First-principles data

tetragonal TaW6Al [P4/mmm], neutral W-site vacancy (V_W) (site 1 of 3), 32-atom cell
functional: r2SCAN+rVV10
near-Fermi-level density of states (DOS, window half-width ≈ 0.4 eV): 0.656 states/eV per atom

tetragonal Ba2SeTe [P4/mmm]
functional: DFT-HSE06
calculated widest gap in the density of states around E_F: 2.483 eV
calculated HOMO-LUMO gap: 2.483 eV

cubic Ti2WAl [Fm-3m], neutral antisite Al on the W sublattice (Al_W), 32-atom cell, from the pure elements
functional: PET-OMat-S (machine-learned potential)
defect formation enthalpy ΔH_f: -0.53 eV

(100)-oriented tetragonal Sr2Sb2Te surface [I4/mmm], 4.3 Å film
functional: DFT-HSE06
ionization energy: 4.08 eV

MgCdHg3S5 [R3m]
functional: PET-OMAD-S (machine-learned potential)
V/N: 24.6 A^3/atom

Ti3Al7 [C2/m], (110) surface, 11.2 Å film
functional: r2SCAN+rVV10
near-Fermi-level density of states (DOS, window half-width ≈ 0.2 eV): 0.463 states/eV per atom

hexagonal Ni2AgIn [P-6m2], Mg incorporated on the In sublattice (Mg_In) (9-fold site), 1 in 9
functional: DFT-PBEsol
near-Fermi-level density of states (DOS, window half-width ≈ 0.4 eV): 0.963 states/eV per atom

SnSeS, two-dimensional (2D) nanosheet
functional: rSCAN
remark: doubtful: the cell and its end members may not have kept one structure
mixing energy relative to isostructural SnS2 and SnSe2 sheets: 6.716 meV atom⁻¹

Mn6Co6WGe5 [Cm], close pair
functional: DFT-HSE06
remark: doubtful: it includes the strain energy of another functional's geometry
pair interaction energy (negative = attractive): -1.324 eV

monoclinic Y3Zn11 [C2/m]
functional: DFT-PBEsol
near-Fermi-level density of states (DOS, window half-width ≈ 0.4 eV): 0.462 states/eV per atom

orthorhombic PtGeS [Pca21]
functional: PET-OMat-S+D3(BJ) (machine-learned potential)
V/N: 16.9 A^3/atom

La3Sb [Pm-3m], Si substituting for Sb, 1 in 8
functional: DFT-r2SCAN
near-Fermi-level density of states (DOS, window half-width ≈ 0.4 eV): 1.123 states/eV per atom

Ba2Nb5O9 [P4/mmm], Na substituting for Ba, 1 in 4
functional: HSEsol
near-Fermi-level density of states (DOS, window half-width ≈ 0.4 eV): 0.113 states/eV per atom

orthorhombic CdCl2 (cadmium chloride) [Fdd2]
functional: DFT-PBEsol
V/N: 30.6 A^3/atom
experiment: CdCl2 (R-3m): volume 24.94 Å³/atom (diffraction)

Pd4Cu3Al2 [P-3m1], (10-11) surface, 9.9 Å film
functional: DFT-r2SCAN
remark: doubtful
near-Fermi-level density of states (DOS, window half-width ≈ 0.2 eV): 0.397 states/eV per atom

Y4Ag [I4/mmm]
functional: WC
remark: doubtful: it includes the strain energy of another functional's geometry
heat of formation: -0.09 eV atom⁻¹

tetragonal Ca2ScPd3As4 [P-4m2], neutral As-site vacancy (V_As) (site 2 of 3), 40-atom cell, from the pure elements
functional: DFT-HSE06
remark: doubtful: it includes the strain energy of another functional's geometry
defect formation enthalpy ΔH_f: 0.51 eV

orthorhombic Sc3Ni4Ge2Si2 [Immm], Cu incorporated on the Ni sublattice (Cu_Ni), 12.5% Cu
functional: DFT (LDA)
near-Fermi-level density of states (DOS, window half-width ≈ 0.4 eV): 0.523 states/eV per atom

CaH2O2 [P-3m1], neutral Ca vacancy, 45-atom cell, from the pure elements
functional: rVV10
defect formation enthalpy ΔH_f: 10.22 eV

monoclinic MoWVSe6 [Cm]
functional: vdW-DF-C09
remark: doubtful: it includes the strain energy of another functional's geometry
heat of formation: -0.62 eV atom⁻¹

Mo3AsP2 [R32]
functional: SCAN
near-Fermi-level density of states (DOS, window half-width ≈ 0.4 eV): 0.400 states/eV per atom

monoclinic Cd5HgS6 [P2], Bi incorporated on the S sublattice (Bi_S) (next to 4 Cd), 1 in 12
functional: DFT-PBEsol
energy of substitution: 2.75 eV

(110)-oriented tetragonal MgIrZn surface [I4mm], 8.9 Å film
functional: DFT-HSE06
near-Fermi-level density of states (DOS, window half-width ≈ 0.2 eV): 0.410 states/eV per atom

(110)-oriented cubic MnRhNiAl surface [F-43m], 4.1 Å film
functional: DFT-PBEsol
near-Fermi-level density of states (DOS, window half-width ≈ 0.2 eV): 0.527 states/eV per atom
spin polarisation near the Fermi level: 8.27 %
largest atomic spin magnetic moment: 3.700 μB